Within PBEsol, Ti2TaMoC3 in P1 is found to have a volume of 11.5 Å³ per atom.
Within vdW-DF2, C16H22Br6F2N2Sn in P-1 is found to have a formation energy of -0.39 eV per atom.
Al5P4As in R-3m was studied in HSE12s, where its calculated band gap equals 0.00 eV.
Within PBEsol, WAl4 in I4/m is found to have a volume of 15.1 Å³ per atom.
Within PET-OMat-S (machine-learned potential), AgZr3C2 in P6_3/mmc is found to have an elastic constant C44 of 44.13 GPa, a Poisson's ratio (Hill average) of 0.288, a longitudinal speed of sound in a polycrystal of 5.539 km/s, a transverse speed of sound in a polycrystal of 3.023 km/s and an elastic Debye temperature of 398.6 K.
Within rVV10, C16H6F4N2O2 in P2_1/c (4 GPa) is found to have a lowest optical phonon at the zone centre (negative if imaginary) of 56.99 cm⁻¹.
Within HSE06, wurtzite InP in P6_3mc is found to have a calculated band gap of 1.28 eV. As measured, InP (P63mc) has a band gap of 1.42 eV (nanostructure, 300 K, photoluminescence).
Within HISS, Nb5Si3 in I4/mcm (+3% uniaxial strain along [100], other dimensions held) is found to have a density of states within about 0.4 eV of the Fermi level of 0.322 states/eV per atom.
Within PBEsol, RuAgF6 in P-31c is found to have a bulk modulus of 12 GPa.
Within N12-SX, Ge3Pb8C in P3m1 is found to have a calculated band gap of 0.00 eV.
Within PBEsol, Lu3O8 in P-62m (remark: without LO-TO splitting) is found to have a highest zone-center phonon frequency of 505 cm⁻¹.
C10H8Br2Fe in P2_1 (2 GPa) was studied in HSE06+D3(BJ), where its calculated band gap equals 4.83 eV.
Within r²SCAN, Zr3Pt in Cmcm is found to have a volume of 21.3 Å³ per atom.
Mg4La2NdAg4 in Immm was studied in MACE-MPA-0 (machine-learned potential), where its formation energy equals -0.24 eV per atom.
Cu3AsS2Se2 in Fmm2 (+2.4% biaxial strain in the (100) plane) was studied in HSEsol, where its calculated band gap equals 0.00 eV.
Within r²SCAN, tetragonal HfO2 (remark: doubtful: the result may have an error that comes from the set-up or the analysis) is found to have a mean electron effective mass of 0.86 electron masses.
Within PBEsol, TaVO5 in Pmc2_1 ((001) in-plane biaxial strain of +4.5%) is found to have a lattice constant a of 3.548 Å, a lattice constant b of 12.19 Å, a lattice constant c of 5.278 Å, a density of 4.537 g/cm³, a mean distance to the nearest neighbour of 1.779 Å and a shortest distance from Ta to its first shell of neighbours of 1.825 Å.
Within B3LYP, Ba2Li2STeF2 in P4mm is found to have a calculated smallest direct gap of 4.066 eV and a median energy of the optical transitions of 7.633 eV.
NbSn2SSe5 in P3m1 (3 GPa) was studied in LDA, where its density of states within about 0.2 eV of the Fermi level equals 0.271 states/eV per atom.
Co2C in Pbcn was studied in PBEsol, where its bulk modulus equals 300 GPa.
Within r2SCAN+D3(BJ), C38H40Cl6N6O2S2 in P-1 (2 GPa) (remark: doubtful: the cell isn't fully relaxed) is found to have a lowest optical phonon at the zone centre (negative if imaginary) of 35.34 cm⁻¹.
Within HSE12s, CoIr5Si3 in I-4m2 (remark: doubtful) is found to have a spin polarisation near the Fermi level of 6.06 % and a largest spin moment on one atom of 1.803 μB.
PdGe2 in Cmce was studied in r²SCAN, where its bulk modulus equals 116 GPa.
Zr2CrAg in P4/mmm was studied in MACE-MPA-0 (machine-learned potential) (remark: doubtful: it relaxed to a cell whose proportions differ from the given one's by over 8%; without LO-TO splitting), where its highest zone-center phonon frequency equals 212 cm⁻¹.
Sr3MgFe2O9 in P-3m1 ((0001) in-plane biaxial strain of -3%) was studied in HSE06, where its calculated smallest direct gap equals 1.900 eV and its largest spin moment on one atom equals 2.709 μB.
TaO2 in I41/amd was studied in r²SCAN, where its density equals 10.04 g/cm³, its mean distance to the nearest neighbour equals 2.006 Å, its lattice constant a equals 4.012 Å, its lattice constant c equals 8.751 Å and its shortest distance from Ta to another atom equals 2.006 Å. When TaO2 (tetragonal, rutile-related) is measured, the density is 10.4 g/cm³.
Within HSE06, CaAuBi in P6_3/mmc is found to have a calculated band gap of 0.00 eV.
AgMnSnSe4 in Imma was studied in HSE06 (remark: doubtful), where its volume equals 24.6 Å³ per atom.
RbCaSbBr6 in P312 was studied in rSCAN, where its calculated band gap equals 3.39 eV.
NbNi7 in Fm-3m was studied in PBEsol, where its net magnetic moment equals 0.10 μB per atom.
CdZnPbO4 in P2/m was studied in HLE16, where its mean electron effective mass equals 0.20 electron masses.
Mo3PtS7Te in Pm (ε_[100] = -2.4%, uniaxial) was studied in r2SCAN+D3(BJ), where its calculated band gap equals 0.00 eV.